Computed values

HSE06 predicts that Sr2Pt2Si3Ge3 (C2, No. 5) has a calculated bandgap energy of 0.00 eV.

PBEsol0+SOC gives lithium scandium niobium oxide (LiSc2NbO6) (R3, No. 146) (+4.5% isotropic strain within the (0001) plane) a calculated bandgap energy of 5.94 eV.

HSE06 gives Al4CO4 (Cmc21, No. 36) (+1.5% [001] uniaxial strain) a distance from C to its farthest first-shell neighbor of 1.960 angstrom and an average transverse strain of -0.431 %.

r2SCAN predicts that potassium copper carbide (KCuC2) (P42/mmc, No. 131) has a lowest zone-centre optic mode frequency (negative when imaginary) of 47.72 cm-1.

HSE06 gives Lu4HfZrN6 (C2/m) a density of states within about 0.4 eV of the Fermi energy of 0.145 states/eV per atom and an energy relative to the composition-weighted average of Lu2HfN3 and Lu2ZrN3 in their P-3m1 forms of -0.561 meV per atom.

As measured, unstrained SiO2 (C2/c) has a volume of 11.45 Å³/atom (diffraction). non-SCC DFTB (tight binding) gives coesite (SiO2) (C2/c) (+1% biaxial strain in the (010) plane) an average volume per atom of 11.2 Å^3/atom.

HSEsol gives Li4RaSb2 (R-3m) (+0.5% biaxial strain in the (0001) plane) (remark: without LO-TO splitting) a highest-frequency Γ mode without LO–TO splitting of 362 cm-1.

PET-MAD-S 1.6 (machine-learned potential) gives ScTi2N (Cmmm) a modulus of rigidity (Hill average) of 72.15 GPa, an E_Hill of 179.4 GPa, a Poisson's ratio (Voigt–Reuss–Hill average) of 0.243, a longitudinal acoustic velocity (polycrystalline average) of 7.051 km/s, a S-wave velocity of the polycrystalline material of 4.106 km/s and a Debye characteristic temperature from elastic data of 549.8 K.

HSE06 predicts that LaBiTiAlO6 (R3, No. 146) has an average volume per atom of 11.7 Å^3/atom.

PBEsol gives AlB3P2As2 (Cmm2, No. 35) (remark: without LO-TO splitting) a highest-frequency Γ mode without LO–TO splitting of 666 cm-1.

SevenNet-0+D3(BJ) (machine-learned potential) predicts that barium cadmium fluoride (Ba2CdF6) (P-3m1, No. 164) has a lowest zone-centre optic mode frequency (negative when imaginary) of -122.5 cm-1.

HSE06 gives intermetallic WPtCu (P4/nmm, No. 129) a calculated bandgap energy of 0.00 eV.